monoclinic ordered Hf0.25Zr0.5Ti0.25O2 in Pm by PBE → atomic volume 20 Å3/atom
monoclinic Nb2CrSe4 in C2/m by GFN1-xTB (tight binding) → atomic volume 17 Å3/atom [experiment: volume = 19.17 Å³/atom (diffraction)]
monoclinic MgCu3O4 in Cm by SevenNet-0 (machine-learned potential) (remark: without LO-TO splitting) → highest phonon wavenumber at q = 0 (without LO–TO splitting) 512 1/cm
hexagonal carbon dioxide (CO2) in P6_422 by HSEsol → calculated band gap E_g 8.7 eV
monoclinic Co3ZnF8 in P2/m, +1.5% uniaxial strain parallel to [010] by PBEsol → maximum atom-resolved spin moment 2.629 Bohr magnetons
hexagonal zirconium nitride (ZrN) in P6_3/mmc, P-3m1 starting geometry by PET-OMat-S (machine-learned potential) → E_form -1.8 eV per atom [experiment: ZrN (Fm-3m): formation enthalpy = -368.4 kJ/mol (298 K)]
cubic PbVS3 in Pm-3m by LDA → atomic volume 19 Å3/atom
trigonal TlGaSSe in P3m1 by r²SCAN+D3(BJ)-ATM (remark: doubtful: the gap is so narrow that the bands may be inverted) → electron effective mass m* 0.07 m0
B2 CaTl by PBEsol → density of states within about 0.2 eV of the Fermi energy 0.485 states/eV per atom, mean magnitude of the group velocity on the Fermi surface 9.107 10⁵ m/s
orthorhombic La2TiO5, -2% uniaxial strain parallel to [100] by PBE → cell length a 10.84 Å, cell length b 3.948 Å, cell length c 11.65 Å, theoretical density 5.406 g/cm^3, mean nearest-neighbour distance 2.081 Å, smallest first-neighbour distance of lanthanum 2.393 Å [experiment: La2TiO5 (Pnma): a = 11.009, b = 3.943, c = 11.406 Å (diffraction, on the paper's own axes); unstrained La2TiO5 (Pnma): density = 5500 kg/m³]
rhombohedral In2NAs in R3m, -3% isotropic strain within the (0001) plane by LDA (remark: without LO-TO splitting) → highest phonon wavenumber at q = 0 (without LO–TO splitting) 487 1/cm
tetragonal Ti2Ir3Pt3B2 in P4mm, external pressure of 6 GPa by PBE → relative volume variation -3.127 %